Computed values

Crystal, Symmetry, System, Functional, Remark, Result, measured
CaZn2P2, P-3m1, -1% biaxial strain in the (0001) plane, GGA-PBEsol, -, lattice constant a 3.947 Å; lattice constant c 6.771 Å; density 4.232 g/cm³; mean distance to the nearest neighbour 2.489 Å; shortest distance from Ca to its first shell of neighbours 2.886 Å; longest distance from Ca to its first shell of neighbours 2.886 Å, "unstrained CaZn2P2 (CaAl2Si2 type, P-3m1): a = 4.038, c = 6.836 Å (X-ray diffraction)"
sodium lanthanum hafnium oxide NaLaHf2O6, Amm2, -, r²SCAN, -, lattice constant a 8.223 Å; lattice constant b 5.727 Å; lattice constant c 5.765 Å; density 7.522 g/cm³; mean distance to the nearest neighbour 2.139 Å, -
Au6SnGe, Pmm2, -0.8% biaxial strain in the (001) plane, GGA-PBEsol, -, lattice constant a 4.802 Å; lattice constant b 5.857 Å; lattice constant c 5.058 Å; density 16.03 g/cm³; mean distance to the nearest neighbour 2.883 Å; shortest distance from Sn to its first shell of neighbours 2.929 Å, -
oxygen-deficient perovskite Ca2Mn2O5, Pbam, -, PBE+U, -, lattice constant a 5.550 Å; lattice constant b 10.15 Å; lattice constant c 3.856 Å, -
SnSi5Ge6, Pmm2, -, GGA-PBEsol, -, lattice constant a 3.989 Å; lattice constant b 11.99 Å; lattice constant c 5.632 Å; density 4.282 g/cm³; mean distance to the nearest neighbour 2.420 Å; shortest distance from Ge to its first shell of neighbours 2.392 Å, -
WMo3S7Se, P3m1, -, PBE+D3(BJ), -, lattice constant a 3.165 Å; lattice constant c 24.34 Å; density 6.098 g/cm³; mean distance to the nearest neighbour 2.412 Å; shortest distance from S to its first shell of neighbours 2.394 Å; longest distance from S to its first shell of neighbours 2.410 Å, -
GaAlAsSb, P3m1, -1% isotropic strain within the (0001) plane, LDA, -, lattice constant a 4.075 Å; lattice constant c 6.820 Å; density 4.968 g/cm³; mean distance to the nearest neighbour 2.473 Å; shortest distance from Ga to its first shell of neighbours 2.435 Å; longest distance from Ga to its first shell of neighbours 2.552 Å, -
barium tungsten oxide Ba3W2O9, R-3c, -, LDA, -, lattice constant a 9.988 Å; lattice constant c 13.66 Å; density 7.795 g/cm³; mean distance to the nearest neighbour 2.073 Å, "a = 10.14, c = 13.973 Å (Cs3Tl2Cl9 type, neutron powder diffraction)"
nickel monosilicide (NiSi), Pmmn, -, GGA-PBEsol, -, lattice constant a 2.964 Å; lattice constant b 3.263 Å; lattice constant c 4.677 Å; density 6.371 g/cm³; mean distance to the nearest neighbour 2.334 Å; shortest distance from Si to its first shell of neighbours 2.334 Å, "a = 3.021 Å (synchrotron powder XRD, on the paper's own axes); NiSi (orthorhombic, Pnma): density = 5.92 g/cm³ (theoretical density)"
caesium hexafluoroarsenate (CsAsF6), R-3, -, GGA-PBE, doubtful, lattice constant a 5.866 Å; lattice constant c 15.90 Å, "a = 7.723 Å (single crystal, single-crystal X-ray diffraction)"
Y3CrB7, Cmcm, -, GGA-PBE, -, lattice constant a 3.441 Å; lattice constant b 15.82 Å; lattice constant c 9.349 Å, -
SbVSe4, P-6m2, -, PBE+D3(BJ), -, lattice constant a 3.468 Å; lattice constant c 12.84 Å; density 6.067 g/cm³; mean distance to the nearest neighbour 2.653 Å; shortest distance from Se to its first shell of neighbours 2.532 Å; longest distance from Se to its first shell of neighbours 2.773 Å, -
rubidium nickel trichloride (RbNiCl3), P63/mmc, -2% isotropic strain within the (0001) plane, GGA-PBEsol, -, lattice constant a 6.738 Å; lattice constant c 5.851 Å; density 3.617 g/cm³; mean distance to the nearest neighbour 2.564 Å; shortest distance from Ni to its first shell of neighbours 2.362 Å; longest distance from Ni to its first shell of neighbours 2.362 Å, "unstrained RbNiCl3 (P63/mmc): a = 6.95, c = 5.9 Å (298 K)"
NbZr3O8, I4/mmm, at 4.5 GPa, r²SCAN, -, lattice constant a 5.035 Å; lattice constant c 10.06 Å; density 6.436 g/cm³; mean distance to the nearest neighbour 2.167 Å; shortest distance from O to its first shell of neighbours 2.161 Å; longest distance from O to its first shell of neighbours 2.187 Å, -
NbMoSe2Te2, -, atomically thin sheet, GGA-PBEsol, -, lattice constant a 3.320 Å; lattice constant b 6.221 Å; mean distance to the nearest neighbour 2.617 Å; height between the outermost atoms 3.959 Å; shortest distance from Se to its first shell of neighbours 2.525 Å; longest distance from Se to its first shell of neighbours 2.620 Å, -
sodium tantalum niobium oxide Na2TaNbO6, Amm2, -, GGA-PBE, -, lattice constant a 7.904 Å; lattice constant b 5.637 Å; lattice constant c 5.687 Å; density 5.450 g/cm³; mean distance to the nearest neighbour 2.039 Å; shortest distance from Ta to its first shell of neighbours 1.932 Å, -
ordered Zn0.25Cd0.75Se, I-42m, uniaxial strain ∥ [110]: -1.6%, PBE+D3(BJ), -, lattice constant a 6.373 Å; lattice constant c 9.226 Å; density 6.370 g/cm³; mean distance to the nearest neighbour 2.618 Å; shortest distance from Zn to its first shell of neighbours 2.551 Å; longest distance from Zn to its first shell of neighbours 2.567 Å, -
Si3Ge2Sn, Imm2, -2.4% isotropic strain within the (001) plane, r²SCAN, -, lattice constant a 3.916 Å; lattice constant b 3.935 Å; lattice constant c 17.46 Å; density 4.299 g/cm³; mean distance to the nearest neighbour 2.409 Å; shortest distance from Sn to its first shell of neighbours 2.535 Å, -
zinc silicon nitride (ZnSiN2), P3m1, -, GGA-PBEsol, -, lattice constant a 3.044 Å; lattice constant c 5.210 Å; density 4.825 g/cm³; mean distance to the nearest neighbour 1.781 Å; shortest distance from Zn to its first shell of neighbours 1.938 Å; longest distance from Zn to its first shell of neighbours 2.083 Å, -
CuCd, Pm-3m, -, r²SCAN, -, lattice constant a 3.154 Å; density 9.313 g/cm³; mean distance to the nearest neighbour 2.731 Å; shortest distance from Cu to its first shell of neighbours 2.731 Å; longest distance from Cu to its first shell of neighbours 2.731 Å, -
Ta2O5, Pmmn, +3% uniaxial strain along [001], GGA-PBEsol, -, lattice constant a 3.834 Å; lattice constant b 12.91 Å; lattice constant c 3.983 Å; density 7.447 g/cm³; mean distance to the nearest neighbour 1.888 Å; shortest distance from Ta to its first shell of neighbours 1.834 Å, unstrained Ta2O5 (rhombic): density = 8.2 g/cm³
PdAu7, Cmmm, -2% uniaxial strain along [100], GGA-PBEsol, -, lattice constant a 5.665 Å; lattice constant b 16.35 Å; lattice constant c 2.915 Å; density 18.27 g/cm³; mean distance to the nearest neighbour 2.814 Å; shortest distance from Au to its first shell of neighbours 2.796 Å, -
InGa2BN4, Cm, -, GGA-PBE, -, lattice constant a 11.39 Å; lattice constant b 3.153 Å; lattice constant c 5.534 Å; density 5.986 g/cm³; mean distance to the nearest neighbour 1.793 Å; β of the conventional cell 116.3 °, -
In3Ga3NAs5, Pm, uniaxial strain ∥ [001]: -0.8%, GGA-PBEsol, -, lattice constant a 7.008 Å; lattice constant b 4.029 Å; lattice constant c 9.718 Å; density 5.702 g/cm³; mean distance to the nearest neighbour 2.328 Å; shortest distance from N to its first shell of neighbours 1.953 Å, -
sodium cobalt nickel oxide Na2CoNiO4, Pc, -, PBE+U, -, lattice constant a 5.380 Å; lattice constant b 5.846 Å; lattice constant c 8.871 Å; β of the conventional cell 127.3 °, -
ordered Mg0.6Zn0.4O, I4/mmm, under 20 GPa pressure, GGA-PBE, -, lattice constant a 2.928 Å; lattice constant c 20.71 Å; density 5.306 g/cm³; mean distance to the nearest neighbour 2.052 Å; shortest distance from Zn to its first shell of neighbours 2.070 Å; longest distance from Zn to its first shell of neighbours 2.110 Å, -
hafnium zirconium titanium nitride HfZrTi3N5, Imm2, -, GGA-PBE, -, lattice constant a 3.103 Å; lattice constant b 4.407 Å; lattice constant c 15.50 Å; density 7.572 g/cm³; mean distance to the nearest neighbour 2.158 Å, -
indium aluminum arsenide In5AlAs6, P3m1, -2.25% isotropic strain within the (0001) plane, LDA, -, lattice constant a 4.128 Å; lattice constant c 21.00 Å; density 5.629 g/cm³; mean distance to the nearest neighbour 2.542 Å; shortest distance from In to its first shell of neighbours 2.569 Å; longest distance from In to its first shell of neighbours 2.618 Å, -
HfSnS2Se2, -, atomically thin sheet, GGA-PBEsol, -, lattice constant a 3.663 Å; lattice constant b 6.512 Å; mean distance to the nearest neighbour 2.598 Å; height between the outermost atoms 3.228 Å; shortest distance from Hf to its first shell of neighbours 2.537 Å; longest distance from Hf to its first shell of neighbours 2.711 Å, -
AlB7N8, Imm2, under 2 GPa pressure, PBE+D3(BJ), -, lattice constant a 2.572 Å; lattice constant b 24.73 Å; lattice constant c 4.524 Å; density 2.479 g/cm³; mean distance to the nearest neighbour 1.474 Å; shortest distance from Al to its first shell of neighbours 1.612 Å, -
hafnium molybdenum nitride HfMoN2, P-3m1, -, GGA-PBEsol, -, lattice constant a 2.926 Å; lattice constant c 5.757 Å; density 11.76 g/cm³; mean distance to the nearest neighbour 2.205 Å, -
NiPS3, -, sheet, GGA-PBE, not the ground state, lattice constant a 5.838 Å; mean distance to the nearest neighbour 2.141 Å; height between the outermost atoms 3.054 Å, -